DFT results

InAu2AsS4 (space group P1), at 4 GPa | TASK | calculated VBM–CBM gap 1.0 eV
NaPtO6I (space group P312) | DFT (PBEsol) | heat of formation -0.8 eV/atom
orthorhombic Rb₂K₃AgO₂Te (space group Pmm2), under biaxial strain of +3% in the (100) plane | DFT (r2SCAN) | calculated Eg^dir 1.689 eV
tetragonal Zr₂Ir (space group I4/mcm), applied [100]–[001] shear of +4.5% | hybrid DFT (HSE06) | density of states within about 0.2 eV of the Fermi energy 0.704 states/eV per atom | strain-induced change in total energy 6.269 meV/atom | shear stress component 2.205 GPa
orthorhombic Rb₂NaAgTiSe₄ (space group C222), at p = 4 GPa | r²SCAN50 | calculated Eg^dir 4.612 eV
InSb (space group P4/nmm) | hybrid DFT (HSE06) | cell volume per atom 29 Å³/atom [measured: InSb (F-43m): volume 33.85 Å³/atom (diffraction)]
tetragonal Ba₃CdN₂O (space group P4/mmm) | DFT (PBEsol) (remark: doubtful: the gap is so narrow that the bands may be inverted) | me* 0.46 m0
orthorhombic TiSi₃C₄ (space group Pmm2), under biaxial strain of +0.5% in the (001) plane | DFT (r2SCAN) | frequency of the lowest Γ-point optical mode (negative values denote imaginary frequencies) 207.1 cm-1 | ⟨ε∞⟩ 9.184 | static refractive index n(0) averaged over directions 3.031
hexagonal scandium monosulfide (space group P6̄m2), at the lattice parameters of ScSe | DFT (r2SCAN) | density of states within about 0.2 eV of the Fermi energy 1.482 states/eV per atom | avg. Fermi velocity vF 2.043 10⁵ m/s | directionally averaged bare plasma frequency 3.452 eV | ab-plane unscreened plasma frequency 3.583 eV | Drude plasma frequency for light polarized along c 3.174 eV | directionally averaged resistivity–mean free path product 10.52 10⁻¹⁶ Ω m²
orthorhombic Zr₃CN₂ (space group Immm) | PET-OMat-S (machine-learned potential) | Voigt–Reuss–Hill shear modulus 149.0 GPa | Young's modulus (Voigt–Reuss–Hill average) 368.5 GPa | Voigt-Reuss-Hill Poisson ratio ν_VRH 0.236 | aggregate compressional wave velocity VP 7.867 km/s | polycrystalline shear wave velocity 4.623 km/s | θD^el 658.2 K
hexagonal Ti₅In (space group P6̄2m), under biaxial strain of -0.5% in the (0001) plane | hybrid DFT (HSE06) | frequency of the lowest Γ-point optical mode (negative values denote imaginary frequencies) 118.7 cm-1
tetragonal MgLa₂SiO₆ (space group I4/m), under biaxial strain of -2.4% in the (001) plane | DFT (r2SCAN) | static dielectric constant ε0 22